{"compound": "HfVO4", "space_group": "#166", "method": "MACE-MPA-0 (machine-learned potential)", "remark": "without LO-TO splitting", "highest zone-center phonon [cm-1]": 559}
{"compound": "Al2PAs", "space_group": "P3m1", "system": "-4.5% biaxial strain in the (11-20) plane", "method": "r2SCAN meta-GGA", "remark": "without LO-TO splitting", "highest zone-center phonon [cm-1]": 497}
{"compound": "YAl3N4", "space_group": "#65", "system": "+3% biaxial strain in the (001) plane", "method": "DFT (PBE)", "remark": "without LO-TO splitting", "highest zone-center phonon [cm-1]": 681}
{"compound": "Ga2AlAs3", "space_group": "#44", "system": "-1.6% biaxial strain in the (001) plane", "method": "CHGNet 0.3.0 (machine-learned potential)", "remark": "without LO-TO splitting", "highest zone-center phonon [cm-1]": 203}
{"compound": "Sc2CO", "space_group": "#160", "method": "SevenNet-l3i5 (machine-learned potential)", "remark": "without LO-TO splitting", "highest zone-center phonon [cm-1]": 690}
{"compound": "wurtzite GaAs", "space_group": "P63mc", "system": "+2.4% uniaxial strain along [0001]", "method": "DFT (PBEsol)", "remark": "without LO-TO splitting", "highest zone-center phonon [cm-1]": 262, "experimental value": "GaAs (P63mc): highest zone-centre phonon = 267 cm⁻¹ (nanostructure, Raman scattering at room temperature)"}
{"compound": "SiGe", "space_group": "Pmma", "system": "-2.4% biaxial strain in the (100) plane", "method": "Tersoff (force field)", "remark": "without LO-TO splitting", "highest zone-center phonon [cm-1]": 527, "experimental value": "Si0.5Ge0.5 (diamond-type random alloy, Fd-3m): highest zone-centre phonon = 490 cm⁻¹ (film, 300 K, Raman scattering)"}
{"compound": "ordered Sc0.5Al0.5N", "space_group": "#166", "system": "-1% biaxial strain in the (11-20) plane", "method": "PET-OMat-S (machine-learned potential)", "remark": "without LO-TO splitting", "highest zone-center phonon [cm-1]": 678}
{"compound": "hexagonal InGaO3", "space_group": "P63/mmc", "method": "DFT (PBEsol)", "remark": "without LO-TO splitting", "highest zone-center phonon [cm-1]": 648}
{"compound": "InGaAl2O6", "space_group": "R3", "method": "DFT (PBE)", "remark": "without LO-TO splitting", "highest zone-center phonon [cm-1]": 658}
{"compound": "Nb4Te3", "space_group": "#166", "method": "PET-OMat-S (machine-learned potential)", "remark": "without LO-TO splitting", "highest zone-center phonon [cm-1]": 220}
{"compound": "BaPbF4", "space_group": "R-3m", "system": "on the lattice of SrPbF4", "method": "SevenNet-l3i5 (machine-learned potential)", "remark": "without LO-TO splitting", "highest zone-center phonon [cm-1]": 328}
{"compound": "Ge3Si", "space_group": "P-4m2", "system": "-1% uniaxial strain along [001]", "method": "Tersoff (force field)", "remark": "without LO-TO splitting", "highest zone-center phonon [cm-1]": 439}
{"compound": "CaIn2P2", "space_group": "#194", "system": "on the lattice of SrIn2P2", "method": "PET-MAD-S 1.6 (machine-learned potential)", "remark": "without LO-TO splitting", "highest zone-center phonon [cm-1]": 276}
{"compound": "zirconia", "space_group": "#137", "system": "+1.5% biaxial strain in the (110) plane", "method": "DFT (PBE)", "remark": "without LO-TO splitting", "highest zone-center phonon [cm-1]": 609, "experimental value": "unstrained ZrO2 (tetragonal, P42/nmc): highest zone-centre phonon = 648 cm⁻¹ (powder, Raman spectroscopy)"}
{"compound": "ordered Cd0.5Zn0.5Te0.25Se0.75", "space_group": "#42", "method": "DFT-LDA", "remark": "without LO-TO splitting", "highest zone-center phonon [cm-1]": 217}
{"compound": "Mo3S4Se2", "system": "sheet, -1% biaxial strain in its plane", "method": "Stillinger-Weber (force field)", "remark": "without LO-TO splitting", "highest zone-center phonon [cm-1]": 495}
{"compound": "ordered InTe0.5Se0.5", "system": "2D form, +2% uniaxial strain in its plane, at right angles to a shortest lattice vector", "method": "DFT (PBEsol)", "remark": "without LO-TO splitting", "highest zone-center phonon [cm-1]": 210}
{"compound": "cubic tungsten trioxide", "system": "+1.5% biaxial strain in the (001) plane", "method": "DFT (PBE)", "remark": "without LO-TO splitting", "highest zone-center phonon [cm-1]": 543}
{"compound": "ordered In0.5Ga0.5Sb", "space_group": "#156", "method": "SevenNet-l3i5 (machine-learned potential)", "remark": "without LO-TO splitting", "highest zone-center phonon [cm-1]": 177}
{"compound": "Cd5S2Se2Te", "space_group": "I-4m2", "method": "DFT (PBE)", "remark": "without LO-TO splitting", "highest zone-center phonon [cm-1]": 253}
{"compound": "YScSi", "space_group": "#139", "method": "PET-OMat-S (machine-learned potential)", "remark": "without LO-TO splitting", "highest zone-center phonon [cm-1]": 265}
{"compound": "CaBGeC", "space_group": "#129", "method": "MACE-MPA-0 (machine-learned potential)", "remark": "without LO-TO splitting", "highest zone-center phonon [cm-1]": 1063}
{"compound": "In3Ga4N7", "space_group": "#160", "method": "PET-OMAD-S (machine-learned potential)", "remark": "without LO-TO splitting", "highest zone-center phonon [cm-1]": 681}